rutile-type iridium(IV) oxide, biaxially strained by +0.8% in the (001) plane by DFT (PBEsol) → resistivity from phonons at 300 K (in the basal plane) 7.285 μΩ cm, resistivity from phonons at 300 K (along c) 12.15 μΩ cm, electron-phonon coupling constant λ 0.160, electrons' mean free path at 300 K 15.56 nm [expt.: unstrained IrO2 (rutile, P42/mnm): resistivity 28 μΩ cm (single crystal, in the basal plane, 300 K, resistivity), resistivity 49 μΩ cm (single crystal, along c, 300 K, resistivity)]
AlRhRuTa (P4mm) by DFT (PBEsol) → density of states within about 0.2 eV of the Fermi level 0.586 states/eV per atom, mean Fermi velocity 4.414 10⁵ m/s, shear modulus (Hill average) 94.92 GPa, Young's modulus (Hill average) 251.0 GPa, elastic constant C11 354.0 GPa, elastic constant C12 151.5 GPa
CaC2-I (I4/mmm), -1.5% uniaxial strain along [110] by PW91 → computed smallest direct gap 2.312 eV
platinous sulfide (P4<sub>2</sub>/mmc) by GFN1-xTB (tight binding) (remark: doubtful: it relaxed to a cell whose proportions differ from the given one's by over 8%) → volume 18.6 Å³ per atom [expt.: volume 18.36 Å³/atom (diffraction)]
NbTaP<sub>2</sub> (Pc) by PET-OMAD-S (machine-learned potential) → volume 15.5 Å³ per atom
delafossite copper(I) aluminate (R-3m) by PET-OMAD-S (machine-learned potential) → elastic Debye temperature 599.0 K
AgMo3 (P4/mmm) by DFT (PBEsol) → density 10.44 g/cm³, mean distance to the nearest neighbour 2.709 Å, lattice constant a 3.264 Å, lattice constant c 5.908 Å, mean distance from the Ag site to its 8 nearest neighbours 2.808 Å
ω-titanium, biaxially strained by -1.5% in the (0001) plane by PET-OMat-S (machine-learned potential) → lowest optical phonon at the zone centre (negative if imaginary) 74.63 cm⁻¹
TiTaC<sub>2</sub> (P-4m2), lattice parameters set to TaSiC<sub>2</sub> values by DFT (PBE) → computed band gap 0.00 eV
cubic gallium monoarsenide by GFN1-xTB (tight binding) → volume 24.1 Å³ per atom [expt.: volume 22.59 Å³/atom (diffraction)]
PdCuSn2 (P-3m1) by r2SCAN meta-GGA → bulk modulus 103 GPa
RhSc (R-3m) by DFT (PBEsol) → bulk modulus 154 GPa
B2 MgAu (Pm-3m) by PET-OMat-S (machine-learned potential) → volume 18.0 Å³ per atom [expt.: volume 17.48 Å³/atom (diffraction)]
RuLaSi (P4/nmm) by DFT (PBEsol) → density of states within about 0.2 eV of the Fermi level 0.724 states/eV per atom, Drude plasma energy (mean over directions) 3.582 eV, Drude plasma energy (in the basal plane) 3.334 eV, Drude plasma energy (along c) 4.032 eV, resistivity times mean free path, ρλ (mean over directions) 14.94 10⁻¹⁶ Ω m², resistivity times mean free path, ρλ (in the basal plane) 17.07 10⁻¹⁶ Ω m²
Ga<sub>3</sub>Pt<sub>2</sub> (P-3m1), lattice parameters set to Pt<sub>2</sub>Al<sub>3</sub> values by DFT (PBEsol) → density of states within about 0.2 eV of the Fermi level 0.228 states/eV per atom, Drude plasma energy (mean over directions) 5.258 eV, Drude plasma energy (in the basal plane) 5.757 eV, Drude plasma energy (along c) 4.082 eV, resistivity times mean free path, ρλ (mean over directions) 16.44 10⁻¹⁶ Ω m², resistivity times mean free path, ρλ (in the basal plane) 14.20 10⁻¹⁶ Ω m²
Pb2SnSSe2 (I4mm) by DFT (PBEsol) → bulk modulus 56 GPa